Computed values

Calculations on CdZn3SSe3 in Cm with TASK yield a direction-averaged hole mass m_h (harmonic mean) of 0.412 m0.

Calculations on hexagonal Ti2PtLiIn2 intermetallic in P-6m2 with DFT (r2SCAN) yield a computed band gap of 0.00 eV.

Calculations on tetragonal titanium iridium platinum germanide Ti2IrPtGe2 in P-4m2 with DFT (r2SCAN) yield a K_0 of 171 GPa.

With PET-OMat-S (machine-learned potential), we obtain for rhombohedral gallium scandium aluminum nitride Ga2Sc2AlN5 in R3m a polycrystalline shear modulus in the Voigt-Reuss-Hill approximation of 126.9 GPa, a VRH-averaged elastic modulus E of 314.7 GPa, a C11 of 405.8 GPa, a C12 of 119.9 GPa, a C13 of 79.21 GPa and a C33 of 446.7 GPa.

Calculations on tetragonal Ta2Hf2GeSi in P4mm with DFT (LDA) yield a DOS near E_F (about ±0.2 eV) of 0.645 states/eV per atom.

Calculations on HgO in P63mc with DFT-PBEsol yield an atomic volume of 17.1 Å3/atom. In experiments on HgO (Imm2), the volume is 16.13 Å³/atom (diffraction).

With hybrid DFT (HSE06), we obtain for Fe2CoGe in P4/mmm (remark: doubtful) an E_f of -0.22 eV/atom.

With DFT (r2SCAN), we obtain for cubic ZrCoPtZn intermetallic in F-43m (with the lattice vectors of ZrCoNiZn) a net magnetic moment μ of 0.25 μB/atom.

Calculations on tetragonal RuCu8 intermetallic in I4/mmm with DFT (r2SCAN) yield a density ρ of 9.561 g cm⁻³, a mean nearest-neighbour distance of 2.521 Å, an a-axis lattice constant of 7.652 Å, a c of 3.616 Å and a mean Cu-site bond distance (CN = 12) of 2.550 Å.

With PBEsol on HSE06 bands with spin–orbit coupling, we obtain for GeSi3 in R3m a μ_h (⊥ c, 300 K) of 1186 cm²/(V s), a hole mobility along the c axis at 300 K of 742.7 cm²/(V s), a hole mobility at 300 K averaged over directions in the strained plane of 1186 cm²/(V s) and a 300 K hole mobility in the direction normal to the strained plane of 742.7 cm²/(V s).

With hybrid DFT (HSE06), we obtain for triclinic indium aluminum gallium phosphide In2Al3GaP6 in P1 (remark: doubtful: it includes the strain energy of another functional's geometry) a mixing enthalpy with respect to Cc InAl2P3 and Cc InGa2P3 of 0.610 meV atom⁻¹.

With vdW-DF2, we obtain for tetragonal MgIn2GeN4 in I-42m an electron effective mass m* of 0.08 m0.

With hybrid DFT (HSE06), we obtain for monoclinic iridium tin sulfide IrSnS in P21/c an atomic volume of 18.6 Å3/atom.

With DD-RSH-CAM+SOC, we obtain for tetragonal cesium rubidium telluride Cs3RbTe2 in P-4m2 (+0.75% (001) biaxial strain) a computed minimum direct band gap of 3.486 eV.

With hybrid DFT (HSE06), we obtain for monoclinic cesium potassium silver oxide CsKAg2O4 in C2 an average distance d_avg from Cs to the 6 nearest atoms of 3.065 Å.

Calculations on Sc5Co4Pt in P4/mmm with DFT (LDA) (remark: doubtful: it includes the strain energy of another functional's geometry) yield an E_f of -0.53 eV/atom.